Calculated properties

r2SCAN+D4 gives the barium zinc fluoride Ba<sub>2</sub>ZnF<sub>6</sub> (space group P-3m1) (remark: doubtful) a direction-averaged hole mass m<sub>h</sub> (harmonic mean) of 3.505 m_0.
PBEsol+U gives the osmium ruthenium iron phosphide OsRuFe<sub>2</sub>P<sub>8</sub> (space group C2/m) a direction-averaged hole mass m<sub>h</sub> (harmonic mean) of 0.341 m_0 and an excess enthalpy over a mechanical mixture of P2/m RuFeP<sub>4</sub> and P2/m OsFeP<sub>4</sub> of -0.667 meV atom⁻¹.
DFT-PBEsol predicts that the lithium barium calcium arsenide Li<sub>2</sub>BaCaAs<sub>2</sub> (space group P-3m1) (remark: doubtful: it relaxed to a cell whose proportions differ from the given one's by over 8%) has a volume per atom of 22.9 Å³ per atom.
DFT-r2SCAN predicts that Au<sub>2</sub>AgSb<sub>2</sub>Sn (space group P-4m2) has a crystallographic density D<sub>x</sub> of 9.816 g/cc, an avg. NN distance r<sub>NN</sub> of 2.874 Å, a lattice constant a of 4.625 Å, a lattice constant c of 6.833 Å and a mean distance between the antimony site and the 10 closest atoms of 3.142 Å.
DFT (LDA) gives intermetallic Ta<sub>2</sub>RhRu (space group P4/mmm) (lattice fixed to that of Ta<sub>2</sub>RhCo) an average DOS within approximately ±0.2 eV of the Fermi level of 0.859 states/eV per atom and a mean Fermi velocity ⟨v<sub>F</sub>⟩ of 4.702 10⁵ m/s.
HISS predicts that the scandium indium gallium nitride ScIn<sub>3</sub>GaN<sub>5</sub> (space group R3m) ((0001) in-plane biaxial strain of -2.25%, no out-of-plane cell relaxation) has a computed electronic band gap of 2.33 eV.
DFT-r2SCAN gives Sn<sub>3</sub>Pb<sub>3</sub>Si<sub>4</sub>Ge<sub>2</sub> (space group Cm) a mean nearest-neighbour (NN) distance of tin for a coordination number of 4 of 2.720 Å and a mean nearest-neighbour (NN) distance of lead for a coordination number of 4 of 2.768 Å.
r2SCAN+SOC predicts that the titanium copper silicide Ti<sub>3</sub>Cu<sub>4</sub>Si<sub>2</sub> (space group P-62m) (lattice fixed to that of Ti<sub>3</sub>Cu<sub>4</sub>Ge<sub>2</sub>) has a computed electronic band gap of 0.00 eV.
DFT-r2SCAN gives Ba<sub>2</sub>Zn<sub>2</sub>As<sub>2</sub>O (space group I4/mmm) a frequency of the lowest Γ-point optical mode (negative values denote imaginary frequencies) of -46.32 cm-1.
DFT-HSE06 predicts that TiRu2PtAl2 (space group Cmmm) has a bulk modulus of 230 GPa.
DFT-HSE06 gives intermetallic Mg<sub>2</sub>Co<sub>3</sub>In (space group Cmmm) (lattice fixed to that of Mg<sub>2</sub>Rh<sub>3</sub>In) a total magnetic moment per atom of 0.89 μ_B/atom.
PET-OMat-S (machine-learned potential) gives the silver copper antimonide AgCuSb<sub>2</sub> (space group Amm2) a frequency of the lowest Γ-point optical mode (negative values denote imaginary frequencies) of 25.38 cm-1.
PET-MAD-S 1.6 (machine-learned potential) predicts that intermetallic ZrZnAl<sub>2</sub> (space group Cmmm) has a volume per atom of 16.6 Å³ per atom.
In experiments on unstrained Ca3WO6 (P21/c), the band gap is 3.6 eV (powder, diffuse reflectance). AM05 predicts that the calcium tungsten oxide Ca<sub>3</sub>WO<sub>6</sub> (space group P2<sub>1</sub>/c) ((100) in-plane biaxial strain of +1.2%) has a computed electronic band gap of 3.25 eV.
SevenNet-0 (machine-learned potential) gives the strontium aluminum tantalum oxide Sr<sub>2</sub>AlTaO<sub>6</sub> (space group P4/mmm) a volume per atom of 12.4 Å³ per atom.
DFT-PBEsol gives LuPt2Si2 (space group I4/mmm) (remark: without LO-TO splitting) a highest phonon wavenumber at q = 0 (without LO–TO splitting) of 491 cm-1.
MACE-MPA-0 (machine-learned potential) gives Al<sub>4</sub>PAs<sub>2</sub>Sb (space group R3m) a volume per atom of 24.0 Å³ per atom.
N12-SX predicts that intermetallic SrPt<sub>4</sub>Ag (space group F-43m) (lattice fixed to that of CaPt<sub>4</sub>Ag) has an average DOS within approximately ±0.2 eV of the Fermi level of 0.390 states/eV per atom.
AK13 gives CdAlAsS (space group R3m) a direction-averaged hole mass m<sub>h</sub> (harmonic mean) of 0.391 m_0.
DFT-r2SCAN gives Nb<sub>4</sub>C<sub>2</sub>SnS (space group P-6m2) a phonon-limited basal-plane resistivity at 300 K of 19.23 μΩ-cm, a ρ<sub>c</sub> (phonon-limited, 300 K) of 59.19 μΩ-cm, a total EPC strength λ of 0.519 and an electron mean free path at 300 K of 5.776 nm.
DFT-PBEsol predicts that CuAl2-type Ta2Ni (space group I4/mcm) (remark: without LO-TO splitting) has a highest phonon wavenumber at q = 0 (without LO–TO splitting) of 346 cm-1.
DFT-PBEsol predicts that the silver zinc indium oxide AgZn<sub>2</sub>InO<sub>4</sub> (space group I-42m) (uniaxial [110] strain of -2%) has a frequency of the lowest Γ-point optical mode (negative values denote imaginary frequencies) of 33.54 cm-1.
DFT-r2SCAN predicts that B<sub>3</sub>P<sub>2</sub>N (space group P3m1) has a volume per atom of 9.8 Å³ per atom.
SG4 predicts that the calcium lanthanum zirconium oxide CaLa<sub>2</sub>ZrO<sub>6</sub> (space group R3) (remark: doubtful) has a direction-averaged hole mass m<sub>h</sub> (harmonic mean) of 2.352 m_0.
DFT (LDA) predicts that intermetallic Rh<sub>2</sub>Ni<sub>3</sub> (space group Immm) ((100) in-plane biaxial strain of -1.5%, no out-of-plane cell relaxation) has an average DOS within approximately ±0.2 eV of the Fermi level of 1.979 states/eV per atom and a maximum site-projected spin moment of 0.000 Bohr magnetons.
In experiments on CaF2 (Fm-3m), the electronic permittivity is 2.05 and the refractive index is 1.43 (mean index). DFT-r2SCAN predicts that the calcium fluoride CaF<sub>2</sub> (space group Pnma) has a one-third of the trace of the high-frequency dielectric tensor of 2.330 and a static refractive index n(0) averaged over directions of 1.526.
DFT-PBEsol gives intermetallic NbPd<sub>4</sub> (space group I4/m) an average DOS within approximately ±0.2 eV of the Fermi level of 0.782 states/eV per atom.
MACE-MPA-0 (machine-learned potential) predicts that the tungsten titanium molybdenum silicide W<sub>2</sub>TiMoSi<sub>4</sub> (space group Pm) (remark: without LO-TO splitting) has a highest phonon wavenumber at q = 0 (without LO–TO splitting) of 400 cm-1.
DFT-HSE06 gives half-Heusler NbRhSn (uniaxial [111] strain of +0.75%) a computed electronic band gap of 1.33 eV.
DFT-PBEsol predicts that HfThCl8 (space group I-4m2) (+1.5% biaxial strain in the (110) plane, other dimensions held) has a computed minimum direct band gap of 3.281 eV.
PBEsol+DMFT gives the zirconium cobalt silicide ZrCo<sub>3</sub>Si<sub>2</sub> (space group P6/mmm) a largest paramagnetic-state d-shell local moment at long times of 0.104 Bohr magnetons, a maximum instantaneous local moment of a d shell of 1.379 Bohr magnetons and a quasiparticle mass enhancement of 1.234.
DFT-HSE06 gives the titanium zirconium niobium nitride TiZr<sub>3</sub>Nb<sub>2</sub>N<sub>6</sub> (space group P-6m2) a heat of formation of -1.57 eV/atom.